1. Zr5Hg3 in P4/mmm: r²SCAN V/N 22 Å^3/atom
2. orthorhombic LiMnO2: r2SCAN+U max. atomic moment 3.27 Bohr magnetons, saturation magnetic polarisation J_s 0.00 T, min(E_non-FM) − E_FM -93 meV per magnetic atom [experiment: ordered moment = 3.69 μB (for Mn, 11 K, neutron powder diffraction)]
3. Bi24PdTe23Se24 in P1, (01-1) surface: r2SCAN+rVV10 surface formation energy 0.4 J/m^2
4. BaSiN2 in Cmce, (010)-oriented surface: band alignment in G0W0 (on r2SCAN's bands) IP (G0W0, most stable surface) 2.71 eV, EA (G0W0, most stable surface) -1.91 eV
5. Cu6PbSn in Pmm2, (001)-oriented surface: r²SCAN (remark: on the CuPb side of (001), nearest to Cu) ΔE‡_diss from CO2(g) (r²SCAN) 1.152 eV, CO2 dissociation barrier relative to the adsorbed molecule at the r2SCAN level 1.26 eV, transition-state energy E_TS for dissociative adsorption of CO2 (r²SCAN) 1.15 eV, r2SCAN dissociative adsorption energy of CO2 (adjacent fragments) 0.85 eV
6. ZnGaPS in R3m: r2SCAN+rVV10 density 4.16 g/cc, energy relative to competing phases 25 meV per atom, atomization energy per atom 3.55 eV atom⁻¹
7. kesterite Cu2BeSnSe4, Br interstitial defect: the study of a defect (r2SCAN, against HSE06's band edges) defect formation enthalpy at mid-gap E_F under the growth conditions most favourable to the defect 3.38 eV, energy to form the interstitial from its elemental reservoir at a mid-gap Fermi level 2.30 eV
8. β-Ga2O3, substitutional Co impurity at the Ga site: the study of a defect (r2SCAN, along one configuration coordinate) full width at half height of the defect luminescence band at 300 K 0.55 eV, Huang-Rhys factor of the defect 8.2